Crystal & Space group & Functional & Result & measured \\
\hline
Gd3Pd4 & #148 & r2SCAN & crystallographic density D_x 10.11 g/cm3; energy above the convex hull of competing phases -9 meV/atom; atomisation energy per atom 4.93 eV atom⁻¹; N(E_F) 0.43 per eV per atom & - \\
CoLa4LiO8 & #12 & r2SCAN+U & heat of formation -3.2 eV atom⁻¹ & - \\
CoCs2MnO4 & #82 & r2SCAN & net magnetic moment μ 0.0 μ_B/atom & - \\
BiO2Tl & #15 & r2SCAN+rVV10 & bulk elastic modulus 27 GPa & - \\
Mn3Co6Sn2As & I4/mmm & r2SCAN & heat of formation -0.2 eV atom⁻¹ & - \\
MgRh2Ta & #225 & PBE & net magnetic moment μ 0.0 μ_B/atom & - \\
Ti2Rh7Al4 & R-3m & r2SCAN & crystallographic density D_x 8.59 g/cm3; atomisation energy per atom 5.75 eV atom⁻¹; N(E_F) 0.352 per eV per atom & - \\
BaCd2Sn2 & #139 & r2SCAN & heat of formation -0.4 eV atom⁻¹ & - \\
BeCr2S4 & #62 & r2SCAN & heat of formation -1.1 eV atom⁻¹ & - \\
CsMn2P2 & I4/mmm & r2SCAN & volume 24 Å³ per atom & volume = 23.87 Å³/atom (diffraction) \\
FeGePt & #216 & r2SCAN & heat of formation -0.2 eV atom⁻¹ & - \\
BHLaOs & #129 & r2SCAN & volume 16 Å³ per atom & - \\